Calculated properties

At the r2SCAN+D3(BJ) level, wurtzite aluminum antimonide (-0.75% axial strain in the [0001] direction) shows an energy relative to the unstrained cell of 0.659 meV/atom and a uniaxial stress, positive in tension of -0.842 GPa.
According to PET-OMat-S (machine-learned potential), Ge<sub>3</sub>C (P3m1, no. 156) has a shear modulus (Hill average) of 41.87 GPa, a Young's modulus (Hill average) of 107.2 GPa, an elastic constant C11 of 123.7 GPa, an elastic constant C12 of 49.52 GPa, an elastic constant C13 of 55.92 GPa and an elastic constant C33 of 173.9 GPa.
At the PBE level, Ti<sub>4</sub>H<sub>5</sub> (P-42m, no. 111) (+3% biaxial strain in (001), no Poisson relaxation) shows a mean distance to the nearest neighbour of 1.920 Å, a shortest distance from Ti to its first shell of neighbours of 1.910 Å and a longest distance from Ti to its first shell of neighbours of 1.961 Å.
At the HSE06 level, ordered HgS<sub>0.6</sub>Se<sub>0.4</sub> (I-4m2, no. 119) (in the unit cell of Cd<sub>5</sub>S<sub>3</sub>Se<sub>2</sub>) shows a theoretical band gap of 0.19 eV.
According to GFN1-xTB (tight binding), 3C-silicon carbide (F-43m, no. 216) (uniaxial ε_[001] = +2%, ε<sub>⊥</sub> = 0) has a theoretical band gap of 1.89 eV. In experiments on unstrained SiC (3C, F-43m), the band gap is 2.2 eV (298 K).
According to PBEsol, PbSi3C2Ge2 (Cm) (+1% biaxial strain in the (001) plane) has a volume of 18.1 Å³ per atom.
At the PBE level, Mn<sub>2</sub>CoBGe (I4/mcm, no. 140) shows a largest spin moment on one atom of 1.390 μB.
At the PBE level, IrCo2 (P3m1) (-1% biaxial strain in the (0001) plane) shows a lattice constant a of 2.617 Å, a lattice constant c of 12.36 Å, a density of 14.04 g/cm³, a mean distance to the nearest neighbour of 2.528 Å, a shortest distance from Co to its first shell of neighbours of 2.458 Å and a longest distance from Co to its first shell of neighbours of 2.620 Å.
At the PBE level, CoNi<sub>3</sub>Si<sub>4</sub> (R3, no. 146) (+1% (0001) biaxial strain) shows a volume of 11.4 Å³ per atom.
According to PBE, TaTi<sub>3</sub>C<sub>4</sub> (Pm-3m, no. 221) (remark: without LO-TO splitting) has a highest zone-center phonon of 633 cm⁻¹.
According to LAK, Ir6GeAs (R-3m) has a density of states within about 0.2 eV of the Fermi level of 0.682 states/eV per atom.
According to PET-OMat-S (machine-learned potential), cotunnite-type calcium hydride (Pnma, no. 62) (-1.6% (010) biaxial strain) has a volume of 11.6 Å³ per atom. In experiments on unstrained CaH2 (Pnma), the volume is 12.25 Å³/atom (150 K, diffraction).
At the GW (G0W0@PBEsol) level, orthorhombic iron(II) disulfide (+3% (001) biaxial strain) (remark: doubtful: the step to a band edge, which was taken from another method's bands, may not hold here) shows a theoretical band gap of 0.56 eV.
According to PBEsol, RhCo (P-3m1) has a density of states within about 0.4 eV of the Fermi level of 1.254 states/eV per atom and a largest spin moment on one atom of 1.758 μB.
According to MACE-MPA-0 (machine-learned potential), Fe2Ni5 (R-3m) (+0.75% biaxial strain in the (11-20) plane) has a volume of 11.4 Å³ per atom.
According to PET-OMat-S (machine-learned potential), DyPtBi (F-43m) has a bulk modulus of 86 GPa.
According to MACE-MPA-0 (machine-learned potential), Pb<sub>3</sub>ZrTi<sub>2</sub>O<sub>9</sub> (Cmmm, no. 65) (4 GPa) has a volume of 13.1 Å³ per atom.
At the RPBE level, PZO (PbZrO<sub>3</sub>) (Amm2, no. 38) (+2% (001) biaxial strain) shows a theoretical band gap of 2.74 eV.
At the LDA level, Tl (P63/mmc) (at 3 GPa) shows a density of states within about 0.2 eV of the Fermi level of 0.418 states/eV per atom, a mean Fermi velocity of 11.48 10⁵ m/s, a Drude plasma energy (mean over directions) of 7.929 eV, a Drude plasma energy (in the basal plane) of 7.386 eV, a Drude plasma energy (along c) of 8.918 eV and a resistivity times mean free path, ρλ (mean over directions) of 10.48 10⁻¹⁶ Ω m².
At the PBE level, Sr2TiRuO6 (P4/mmm) shows a lattice constant a of 3.927 Å, a lattice constant c of 7.939 Å, a density of 5.698 g/cm³, a mean distance to the nearest neighbour of 2.120 Å, a shortest distance from Sr to its first shell of neighbours of 2.764 Å and a longest distance from Sr to its first shell of neighbours of 2.820 Å.
At the PBEsol level, Cd<sub>2</sub>HgS<sub>3</sub> (I-4m2, no. 119) (-2% (001) biaxial strain) shows an energy relative to the unstrained cell of 3.085 meV/atom and a mean in-plane stress, positive in tension of -0.950 GPa.
According to GW (G0W0@PBE), MoSSe (P-3m1, no. 164) (remark: doubtful) has a theoretical band gap of 1.12 eV. Measurements on MoSSe (Janus 1H monolayer, P3m1) find an optical gap of 1.75 eV (monolayer, 77 K, photoluminescence).
According to r2SCAN+SOC, a sheet of Sn2AsPCl2 has an electron effective mass of 0.12 electron masses.
At the PBE+U level, V<sub>4</sub>Mn<sub>3</sub>AgO<sub>12</sub> (C2/m, no. 12) shows a volume of 10.6 Å³ per atom.